Calculated properties

[hybrid DFT (HSE06)] NiPdSrZn (R3m), (11-20) surface, d_slab = 8.5 Å: workfunction = 3.30 eV
[DFT (r2SCAN)] Ga2MnPd3 (P4/mmm), (110) surface, d_slab = 6.6 Å: workfunction = 4.59 eV
[N12] Rh5Sn (Cmmm), (010) surface, 17.4 Å film: workfunction = 4.59 eV
[DFT-PBEsol] Co9MoTa2 (P-3m1), (0001) surface, d_slab = 18.6 Å: workfunction = 5.09 eV
[DFT-PBEsol] NiPdY4 (C2/c), (001) surface, d_slab = 5.1 Å: workfunction = 2.95 eV
[DFT-PBEsol] LaTiIr2Ga (I-4m2), (100) surface, 8.1 Å film: workfunction = 3.71 eV
[DFT (r2SCAN)] AlTi4 (Imma), (100) surface, d_slab = 4.4 Å: workfunction = 4.16 eV
[hybrid DFT (HSE06)] hafnium diboride, (10-11) film, ≈15 Å thick, Hf → Ti substitution at the outermost Hf sites: workfunction = 4.71 eV
[SCAN+rVV10] Mg3Pd (P6_3/mmc), (11-20) surface, d_slab = 9.2 Å: workfunction = 3.97 eV
[DFT (LDA)] FeGeMn (Pmmn), (010) surface, d_slab = 3.8 Å: workfunction = 4.78 eV
[DFT-PBEsol] Sn2Ta (P6_222), (11-20) surface, d_slab = 3.6 Å: workfunction = 4.23 eV
[DFT (LDA)] Zr5Ru (P4/mmm), (110) surface, 9.2 Å film: workfunction = 3.40 eV
[hybrid DFT (HSE06)] AuV (P2_1/m), (010) surface, d_slab = 5.5 Å: workfunction = 4.14 eV
[DFT (r2SCAN)] BaNiPdZn (R3m), (11-20) surface, d_slab = 8.6 Å: workfunction = 2.95 eV
[hybrid DFT (HSE06)] C2InSc4Sn (P-6m2), (11-20) surface, d_slab = 8.3 Å: workfunction = 3.17 eV
[hybrid DFT (HSE06)] Se2Te2TiZr, sheet (remark: doubtful): workfunction = 5.15 eV
[DFT (r2SCAN)] γ-iron disilicide, (110) surface, d_slab = 5.7 Å: workfunction = 4.84 eV; vs expt.: FeSi2 (Cmce): work function 4.7 eV (film, ultraviolet photoelectron spectroscopy)
[DFT (r2SCAN)] AsMnNb (P-62m), (10-10) surface, d_slab = 5.6 Å (remark: not the ground state): workfunction = 4.02 eV
[DFT-PBEsol] Hf2N4TiV (R-3m), (11-20) surface, d_slab = 7.7 Å: workfunction = 3.41 eV
[DFT (r2SCAN)] Zn3Zr2 (Cmcm), (001) surface, d_slab = 6.3 Å: workfunction = 4.14 eV
[BEEF-vdW] La3Pd, (100) film, ca. 7 Å thick: workfunction = 3.11 eV
[DFT-PBEsol] B19 MoPt, (110) surface, d_slab = 7.0 Å: workfunction = 4.72 eV
[hybrid DFT (HSE06)] HfMo4Ta5 (P4/mmm), (110) surface, d_slab = 6.8 Å: workfunction = 4.71 eV
[DFT (r2SCAN)] Ni2PtRh (I-4m2), (100) surface, d_slab = 3.6 Å: workfunction = 5.05 eV